r2SCAN gives the Sc₂HfIn₃(101) surface (P4/mmm) (d_slab = 9.2 Å) a work function of 3.6 eV.

PET-OMat-S (machine-learned potential) gives a neutral Ca antisite on the In site (CaIn) in Ca₅InGa₂ (Fmmm) (vs. pure elements, 32 atoms/cell) a formation energy of 1.9 eV.

AM05 predicts that Sb replacing Ni (SbNi) (site 1 of 2) in CsNiF₃ (cesium nickel trifluoride) (R3m) (site fraction 1/6) (remark: doubtful: the moment doesn't fit the electron count, so bands are partly filled on this k-mesh) has a net spin moment of the cell of 1.999 μB and a largest spin moment on one atom of 1.629 μB.

HISS predicts that the BaSr₄Ca₈(110) surface (C2/m) (d_slab = 15.5 Å) has a density of states within about 0.2 eV of the Fermi level of 0.955 states/eV per atom.

r2SCAN predicts that Mg replacing Bi (MgBi) (12-fold site) in In₅Sn₂Bi₅ (C2/m) (site fraction 1/15) (remark: doubtful: it includes the strain energy of another functional's geometry) has a substitution energy of -0.2 eV.

HSE06+D3 predicts that a sheet of In8TeS2Se5 (Pm) (2 layers) has a computed band gap of 1.8 eV.

HSE06 predicts that the Hf₂NiCu₃Al₂(112̄0) surface (P3m1) (d_slab = 8.3 Å) (remark: doubtful: it includes the strain energy of another functional's geometry) has a surface energy of 2.1 J/m².

r2SCAN+rVV10 predicts that Li replacing Mg (LiMg) (site 1 of 2) in Mg₃HfAu₄ (P4/mmm) (site fraction 1/12) has a substitution energy of 0.2 eV.

r2SCAN+rVV10 predicts that the TiTaWRu(110) surface (P4mm) (d_slab = 13.3 Å) has a work function of 4.7 eV.

TM predicts that the Ta₂InSe₂S₂(100) surface (Imm2) (d_slab = 5.1 Å) has a density of states within about 0.2 eV of the Fermi level of 0.395 states/eV per atom.

PBEsol gives AgAuCu₂In₈ (I4/mmm) a volume of 22 Å³ per atom.

HSEsol gives CaSn₂S₃ (I4/mmm) a computed smallest direct gap of 0.539 eV and a hole mass (harmonic mean over directions) of 0.098 m_e.

r2SCAN predicts that the (010) surface of RhSnTe (P21/c) (9.9 Å film) has a mean distance to the nearest neighbour of 2.581 Å, a distance between the film's outermost nuclei of 8.732 Å and a shortest distance between two atoms of 2.505 Å.

HSE06 predicts that Sb replacing Si (SbSi) in Ir₂Si (Pnma) (site fraction 1/8) has a substitution energy of 2.7 eV.

HSE06 gives a neutral Si-site vacancy (VSi) (next to 4 Co, 2 Ni and 2 Si) in ordered CoNiGe₀.₅Si₁.₅ (Pm) (vs. pure elements, 32 atoms/cell) (remark: doubtful: it includes the strain energy of another functional's geometry) a formation energy of 3.6 eV.

HSE06 gives P substituting for Te in AgInTe2 (I-42d) (1 in 16) a computed widest gap near the Fermi level of 0.929 eV and a computed gap between filled and empty levels of 0.000 eV. In the lab, undoped AgInTe2 (I-42d) shows a band gap of 0.96 eV.